Simulation summary

Task: estimate the TM result for IrZn5Zr [No. 123].
Answer: average DOS within approximately ±0.2 eV of the Fermi level 0.372 states/eV per atom

Task: estimate the DFT-HSE06 result for Mg2O6SbY [No. 146].
Answer: volume per atom 11.6 Å3/atom

Q: What does GW (G0W0 from PBEsol) give for α-cristobalite GeO2 [P41212] (-1.6% uniaxial strain along [110])?
A: The calculated VBM–CBM gap is 6.00 eV.
Experimentally, unstrained GeO2 (rutile, P42/mnm) has a band gap of 4.6 eV.

Q: What does TASK give for CuF4La [No. 123]?
A: The calculated minimum vertical band gap is 2.302 eV.

Task: estimate the DFT-PBEsol result for Ag3FO4S [No. 215].
Answer: volume per atom 13.5 Å3/atom

Task: estimate the DFT-PBEsol result for hafnium silicate [No. 216] (remark: without LO-TO splitting).
Answer: highest Γ-point phonon frequency 1062 cm⁻¹
As measured, HfSiO4 (I41/amd) has a highest zone-centre phonon of 1018 cm⁻¹ (Raman spectroscopy).

Task: estimate the PET-OMAD-S (machine-learned potential) result for HfP2Sb2Zr3 [No. 156].
Answer: C44 117.2 GPa, Poisson's ratio νH in the Hill approximation 0.254, polycrystalline longitudinal sound velocity 5.238 km/s, shear sound speed (polycrystalline) 3.010 km/s and Debye temperature (elastic) 363.9 K

Q: What does DFT-r2SCAN give for AuNaTe2 [No. 12] ((001) plane strained biaxially by +2%)?
A: The volume per atom is 32.3 Å3/atom.

Task: estimate the MS-B86bl result for S2Se5TeZr4 [No. 156] ((0001) plane strained biaxially by -1.5%).
Answer: average DOS within approximately ±0.4 eV of the Fermi level 0.187 states/eV per atom

Q: What does DFT-HSE06 give for AlGaSSe2 [No. 44]?
A: The density ρ is 3.449 g/cc and the mean nearest-neighbor separation is 2.296 Å.

Task: estimate the DFT-PBEsol result for AuBiSr [No. 194].
Answer: C44 20.43 GPa, Poisson's ratio νH in the Hill approximation 0.276, polycrystalline longitudinal sound velocity 2.939 km/s, shear sound speed (polycrystalline) 1.634 km/s and Debye temperature (elastic) 176.4 K

Q: What does r2SCAN+rVV10 give for Au3CaNi2 [No. 191] (at the lattice parameters of BaAu3Ni2) (remark: doubtful: the cells may be in different spin or electronic states, so their differences needn't come from the stated change)?
A: The average DOS within approximately ±0.2 eV of the Fermi level is 0.545 states/eV per atom.

Task: estimate the GAM result for CsCuBr2I [I4/mmm].
Answer: enthalpy of formation -0.90 eV/atom

Q: What does SCAN+rVV10 give for Ni4O8Sr [No. 166]?
A: The average DOS within approximately ±0.4 eV of the Fermi level is 0.378 states/eV per atom, the spin polarization near the Fermi level is 17.12 % and the largest local spin magnetic moment μ_spin is 1.613 μ_B.

Task: estimate the HISS result for Al4GdNb2 [No. 139].
Answer: magnetic moment 1.03 μ_B/atom

Q: What does revTPSS give for Hf2SnS4Te2 [P3m1] (-2.4% biaxial strain in the (0001) plane, other dimensions held)?
A: The average DOS within approximately ±0.2 eV of the Fermi level is 0.290 states/eV per atom.